Simulation summary

The etch reaction MgF2(s) + NH3(g) → MgF2(NH3)(g) of bulk crystalline MgF2 (P42/mnm) was studied in HSE06-D3(BJ)//r2SCAN+rVV10 (remark: only r2SCAN+rVV10 has a lab check's verdict), where its overall reaction energy per removed atom equals 2.99 eV. Within rev-vdW-DF2, a single O-for-Ti substitution 4.7 Å under the terminating Si plane of C54 TiSi2(111) (cell edges a₀ < b₀ < c₀, O sits off the site in the optimized structure) (remark: the clean surface is partly reconstructed) is found to have a height h of O above the top atoms of the bare surface of -4.38 Å, a deviation of the oxygen atom from the regular lattice position of 1.57 Å, a d_min(O–Si) of 1.76 Å, a d_min(O–Ti) of 2.05 Å, a Bader effective charge of O of -1.59 e and a largest atomic displacement in the host lattice of 0.56 Å. Within PBE0-D3(BJ), the gas-phase reaction PH2(nPr) → PH2 + nPr is found to have a d(P-C) to the leaving ligand in the reactant of 1.851 Å, a total bond order to the leaving ligand (Wiberg-Mayer analysis) of 1.00, a relaxed force constant (1/compliance constant) of the scissile bond of 275 N/m, a sum of Bader atomic charges over the leaving ligand in the reactant of -0.45 e and a non-ZPE-corrected dissociation energy to fragments in their unrelaxed geometries of 340 kJ/mol. A Zn atom (bonded to 4 O; 2.37 Å from the defect) at an O vacancy holding one H (charge -1; as H on metal; the missing O was bonded to 1 Ga and 2 Zn; nearest metals Ga at 1.6 Å, Zn at 2.4 Å, Zn at 2.8 Å, Zn at 3.3 Å and Ga at 3.3 Å) in amorphous InGaZnO4 with a low mass density of 5.53 g cm⁻³ was studied in r2SCAN (remark: such values missed their lab check; a learned potential made the glass; metals trap two of the electrons, and in HSE06 such forms are almost never as stable as charge +1), where its C_Q (e²qQ/h) of ⁶⁷Zn equals 33.1 MHz and its EFG asymmetry parameter η equals 0.37. Within LDA, wurtzite ZnO doped with 16.7% Mg on the cation sites ((0001) monodomain film, in-plane biaxial strain +2%, a single quasi-random Zn40Mg8O48 configuration) (remark: not checked against measurements) is found to have an e33 of 1.72 C/m², an e31 of -0.55 C/m², an e15 of -0.43 C/m² and an e31,f of -1.64 C/m². Within r2SCAN-D4//ωB97X-D3(BJ), the gas-phase dissociative electron attachment e⁻ + Ti(NH2) → Ti⁻ + NH2 (remark: not checked against measurements) is found to have a reaction threshold energy from thermochemistry at 0 K of 3.16 eV. Within PBE0-D3(BJ)//ωB97X-D3(BJ), the gas-phase dissociation WF6(NMe3) → WF5(NMe3) + F (remark: not checked against measurements) is found to have a dissociation energy at 0 K of 3.72 eV. Within r2SCAN + SOC + Boltzmann transport with a constant mean free path, rocksalt lanthanum monotelluride (r2SCAN lattice parameters and atomic positions) (remark: the same calculation in r2SCAN missed its lab check; without dispersion, so weakly bound layers or chains may lie too far apart) is found to have a normal Hall coefficient at 295 K (low field, negative for n-type conduction) of -3.13 ×10⁻¹⁰ m³/C. gaseous BaCl2 (name: barium dichloride) was studied in r2SCAN-D4//ωB97X-D3(BJ) (remark: not checked against measurements), where its vertical IP equals 9.34 eV, its IP_ad equals 8.69 eV, its vertical first electron affinity equals 0.83 eV, its adiabatic electron affinity E_ea equals 0.94 eV and its vertical detachment energy (VDE) of the anion equals 0.97 eV. Within LDA, wurtzite AlN doped with 25% Sc on the cation sites ((0001) monodomain film, in-plane biaxial strain +1%, a single quasi-random Al36Sc12N48 configuration) (remark: not checked against measurements) is found to have a stiffness coefficient C11 of 319 GPa, a stiffness coefficient C12 of 149 GPa, a stiffness coefficient C13 of 135 GPa, a stiffness coefficient C33 of 203 GPa and a stiffness coefficient C44 of 111 GPa. the gas-phase ligand exchange Ru(EtCp)(dmpd) + AlH3 → RuH(EtCp) + AlH2(dmpd) (dmpd: 2,4-dimethylpentadienyl) was studied in PW6B95-D3(BJ)//ωB97X-D3(BJ) (remark: not checked against measurements; one step's saddle wasn't found in DFT), where its enthalpy change at 298 K from the separated reactants to the singlet activated complex of step 1 of 2 equals 2.0 kJ/mol. Within B2GP-PLYP-D3(BJ)//ωB97X-D3(BJ), gaseous Nb(NtBu)Cl3 (name: (tert-butylimido)trichloroniobium) (remark: not checked against measurements) is found to have a vertical IP of 10.12 eV, an IP_ad of 9.53 eV, a vertical first electron affinity of 0.84 eV, an adiabatic electron affinity E_ea of 1.45 eV and a vertical detachment energy (VDE) of the anion of 1.87 eV. the gas-phase dissociative ionization e⁻ + SiEtCl → SiEt + Cl⁺ + 2 e⁻ was studied in PBE0-D3(BJ)//ωB97X-D3(BJ) (remark: not checked against measurements), where its reaction threshold energy from thermochemistry at 0 K equals 17.47 eV. perovskite LaScO3 ((110) film at -2% biaxial strain, space group Pnma, pseudocubic axes a ≤ b) was studied in PBEsol on r2SCAN+rVV10 geometries (remark: not checked against measurements), where its average lanthanum Born charge along a equals 4.30 e, its avg. La Born effective charge (BEC, bb component) equals 4.30 e, its average Born effective charge of La along the c axis equals 3.98 e, its average scandium Born charge along a equals 4.04 e, its avg. Sc Born effective charge (BEC, bb component) equals 4.04 e and its average Born effective charge of Sc along the c axis equals 4.10 e. the gas-phase dissociative ionization e⁻ + LaH(OMe)2 → LaH(OMe)⁺ + OCH3 + 2 e⁻ was studied in B2GP-PLYP-D3(BJ)//ωB97X-D3(BJ) (remark: not checked against measurements), where its reaction threshold energy from thermochemistry at 0 K equals 9.94 eV. the gas-phase protolysis Ni(CH2CHCH2)Cp + CH3OH → Ni(CH2CHCH2)(CH3O) + CpH was studied in CCSD(T)//ωB97X-D3(BJ) (remark: the same calculation in ωB97M-V missed its lab check on transition metals' reaction enthalpies; a large T1 diagnostic), where its molar reaction enthalpy Δ_rH at T = 298 K equals 150.8 kJ/mol. an isolated slab with 8 metal-atom layers built from bulk ferroelectric Pca21 HfO2 in the (101) orientation (polar axis [001], H2O-covered surfaces (3 H2O/36 Å² each)) was studied in PBEsol on r2SCAN+rVV10 geometries (remark: not checked against measurements), where its energy of the parent bulk crystal relative to the bulk monoclinic (P21/c) phase equals 60.0 meV per cation. gaseous AlH(nPr)⁻ (anion of: hydrido(propyl)aluminium) was studied in ωB97M-V//ωB97X-D3(BJ), where its ground-state spin multiplicity (2S + 1) equals 1. Within ωB97X-D3(BJ), the product complex (PC) for the ligand exchange TiCl4(g) + Al(CH3)3(g) → Ti(CH3)Cl3(g) + Al(CH3)2Cl(g) (spin multiplicity 1) is found to have a distance between the Ti and Cl atoms whose bond is broken in the reaction of 2.49 Å, a Ti-Cl Mayer bond order (bond broken by the reaction) of 0.59, a distance between the Al and C atoms whose bond is broken in the reaction of 4.22 Å, an Al-C Mayer bond order (bond broken by the reaction) of 0.00, a Ti–C distance (bond formed in the reaction) of 2.02 Å and a Ti-C Mayer bond order (bond formed by the reaction) of 1.22. Within ωB97X-D3(BJ), gaseous Ir(OMe)⁻ (doublet, anion of: methoxoiridium) (remark: a ground state's spin is unsure) is found to have an interatomic distance d(Ir-O) of 1.945 Å. Within r2SCAN + a Boltzmann size-effect model, rocksalt hafnium mononitride (#225) (grain-boundary-free, perfectly rough surfaces (p = 0), orientationally averaged) (remark: not checked against measurements; its bulk resistivity comes from a calculation that missed its lab check) is found to have a resistivity of a 5 nm wide square wire at 295 K of 28.0 μΩ-cm, a resistivity of a 10 nm wide square wire at 295 K of 21.3 μΩ-cm, a resistivity of a 20 nm wide square wire at 295 K of 18.1 μΩ-cm and a resistivity of a 50 nm wide square wire at 295 K of 16.4 μΩ-cm. B2 ScZn (Pm-3m) was studied in rev-vdW-DF2 (remark: not checked against measurements), where its ΔE_f equals -0.40 eV per atom. In experiments on it, the formation enthalpy is -83 kJ/mol (298 K, high-temperature direct synthesis calorimetry). originally adsorbate-free Si(100) with buckled dimer rows in p(2×2) order, with 3.4 Br nm⁻² added by adsorption (simulation cell with a 1.18 nm² cross-section parallel to the surface) was studied in r2SCAN+rVV10 (remark: from a provisional projection), where its mean ICOHP for Br-Si pairs where the added Br binds to 1 Si equals -6.36 eV and its ICOBI bond index of the Br–Si bonds, averaged over added Br with Si coordination number 1 equals 0.93. OSiO on Ni/Si-terminated NiSi(111) was studied in RPBE//rev-vdW-DF2 (remark: the same calculation in rev-vdW-DF2 missed its lab check), where its formation energy w.r.t. H2O(g) + SiH4(g) + H2(g) equals -1.90 eV. Within rev-vdW-DF2, the band of the antisymmetric N-H stretch of weakly hydrogen-bonded NH2 bonded to Ga (6 modes per cell) on GaN(10-10) passivated with one NH2 group on every outermost Ga and one H atom on every outermost N (cell covering 1.0 square nanometres) is found to have a harmonic vibrational frequency (intensity-weighted average) of 3405 1/cm. An O_i center in α-aluminum oxide (charge +1, spin 1/2, about C1 symmetry, nucleus: O with 4 Al at 1.87 to 2.03 Å, 3.47 Å from the atom with the most spin) was studied in HSE06, where its smallest-magnitude principal value of the ¹⁷O hyperfine tensor equals -2.55 MHz, its ¹⁷O A-tensor eigenvalue of intermediate magnitude equals -2.58 MHz, its largest-magnitude principal value of the ¹⁷O hyperfine tensor equals -13.6 MHz and its core-polarization contribution to the ¹⁷O isotropic hyperfine coupling constant equals 2.81 MHz. Within rev-vdW-DF2, MoO2Br2 adsorbed on Mo(110) precovered with 5.3 H per nm² (1.12 nm² cell) (remark: it may split as it lands) is found to have a shortest Mo_ads–Mo_surf distance of 2.44 Å, a nearest surface Mo distance from adsorbate Br of 2.75 Å, a nearest surface Mo distance from adsorbate O of 2.05 Å, a largest Mo-Br bond length inside the adsorbate of 2.79 Å and a largest Mo-O bond length inside the adsorbate of 2.14 Å. an isolated pair of neutral Sr and Os atoms (lowest electronic state found, spin-unrestricted) was studied in scalar-relativistic MP2 (remark: unlike r2SCAN's), where its difference between the numbers of majority- and minority-spin electrons at 1.8 Å equals 0.00. A Cu_Si center in disilicon dinitride oxide (Si2N2O) (#36) (charge -2, spin 1/2, about C1 symmetry, nucleus: Si with 1 O at 1.57 Å and 3 N at 1.74 to 1.75 Å, 3.02 Å from the atom with the most spin) was studied in r2SCAN on HSE06 geometries, where its Voronoi spin population of the atom equals 0.004 electrons. Within r2SCAN+rVV10//rev-vdW-DF2, the reaction SiFCH3* → CH3* + SiF* on Si-terminated tetragonal MoSi2(112) (remark: not checked against measurements; the surface itself rearranges) is found to have a reaction energy with each species adsorbed separately of -0.12 eV. Within r2SCAN with HSE06 band edges, Pb on Si's site in 4H-SiC (P63mc) (on the 2b site with 4 C neighbours at a mean 1.89 Å) is found to have an only stable charge state q of 0.00 e. Within LC-ωPBE-D3(BJ)/SMD//B3LYP-D4, Si(OSiH3)(OH)2–OSiH3 + H2O (aqueous Si–O cleavage, SiO2 cluster model) (3 additional explicit water molecules, pure water, associative pathway, not the lowest one found) (remark: this method missed its lab check) is found to have a Gibbs free energy barrier at 25 °C (largest rise from the reactants or any preceding minimum) of 91.2 kJ/mol.